With DFT-r2SCAN, we obtain for I2O5 (Pc) a theoretical energy gap of 3.53 eV.
With DFT-PBEsol, we obtain for Bi₂GeTeO₈ (P1̄) a theoretical energy gap of 2.54 eV.
Calculations on Mg2ZrI6 (P3m1) with DFT-HSE06 yield a theoretical energy gap of 1.21 eV.
Calculations on InLi₃K₂Te₄ (P4₂/nnm) with DD-RSH-CAM with spin-orbit coupling yield a theoretical energy gap of 2.81 eV.
As measured, SiAs (C2/m) has a band gap of 1.45 eV (powder, diffuse reflectance). Calculations on SiAs (P-3m1) with DFT-HSE06 yield a theoretical energy gap of 1.50 eV.
Calculations on Cs2PdSb2 (Cmcm) with HSEsol yield a theoretical energy gap of 1.20 eV.
Calculations on RuRe₃Y₂ (Cmcm) with DFT-r2SCAN yield a theoretical energy gap of 0.00 eV.
With DFT-r2SCAN, we obtain for SnAuLa (F4̄3m) (spin polarization neglected) a theoretical energy gap of 0.26 eV.
With an optimally tuned hybrid, we obtain for CaO2 (P212121) a theoretical energy gap of 7.29 eV.
With DFT-r2SCAN, we obtain for Ti₃Li₄O₈ (F222) a theoretical energy gap of 2.41 eV.
With HSE06 with spin-orbit coupling, we obtain for Bi₂SrBaCs₂ (Pmn2₁) a theoretical energy gap of 1.05 eV.
With DFT-HSE06, we obtain for ZnCaGe (Pnma) a theoretical energy gap of 0.00 eV.
With DFT-r2SCAN, we obtain for Pt₈Mn₉B₂ (Cmmm) a theoretical energy gap of 0.00 eV.
When KCdCO3F (P-6m2) is measured, the optical gap is 5.46 eV (powder, UV-vis diffuse reflectance). With DFT-HSE06, we obtain for KCdCO₃F (P6̄c2) a theoretical energy gap of 4.95 eV.
Experiment gives B2O3 (amorphous) an optical gap of 7.2 eV (UV absorption edge). With evGW0, we obtain for β-B₂O₃ (Cmc2₁) a theoretical energy gap of 12.20 eV.
With DFT-HSE06, we obtain for K2Ga3 (I4/mmm) a theoretical energy gap of 0.74 eV.
Calculations on Cs₂RbKO₄ (C2) with DFT-HSE06 yield a theoretical energy gap of 3.51 eV.
With GW (G₀W₀@r2SCAN), we obtain for VTl₃Se₄ (I4̄3m) (start: r²SCAN) a theoretical energy gap of 2.51 eV.
With DFT-PBE, we obtain for Al₅CrTi₂ (I4/mmm) a theoretical energy gap of 0.00 eV.
Calculations on Pd6PtZn2Tl (Cmmm) with DFT-r2SCAN yield a theoretical energy gap of 0.00 eV.
With DFT-r2SCAN, we obtain for AgK₂P (Cmcm) a theoretical energy gap of 1.46 eV.
With DFT-r2SCAN, we obtain for CoO₂H (Pca2₁) a theoretical energy gap of 1.36 eV.
With DFT-HSE06, we obtain for LaPS (Pnma) a theoretical energy gap of 0.76 eV.
With DFT-HSE06, we obtain for hexagonal LaKF₄ (P6̄) a theoretical energy gap of 9.29 eV.
With DFT-r2SCAN, we obtain for beta-MoSi2 (P6422) a theoretical energy gap of 0.16 eV.
With DFT-PBE, we obtain for MgSn2F6 (Fdd2) a theoretical energy gap of 4.10 eV.
Calculations on K2Li3FeS4 (C222) with DFT-r2SCAN yield a theoretical energy gap of 1.67 eV.
Calculations on PdCaF₆ (R3̄) with DFT-HSE06 yield a theoretical energy gap of 4.51 eV.
Calculations on Cr₅Li₁₃O₁₈ (P1̄) with r2SCAN+U+rVV10 yield a theoretical energy gap of 0.54 eV.
With DFT-HSE06, we obtain for δ-Sb₂Te a theoretical energy gap of 0.00 eV.
In the lab, PdTe (P63/mmc) shows a band gap of 0 eV (NiAs type, a metal, no gap). With DFT-PBE, we obtain for kotulskite (PdTe) (P6₃/mmc) a theoretical energy gap of 0.00 eV.
Calculations on Pd₂CaSb (Fm3̄m) with DFT-PBE yield a theoretical energy gap of 0.00 eV.